DFT results

In the lab, Li3CeBi2 (P-3m1) shows a volume of 23.63 Å³/atom (200 K, diffraction). When Li3CeBi2 in P-3m1 is calculated with r²SCAN, the volume per atom is 24.2 Å^3/atom.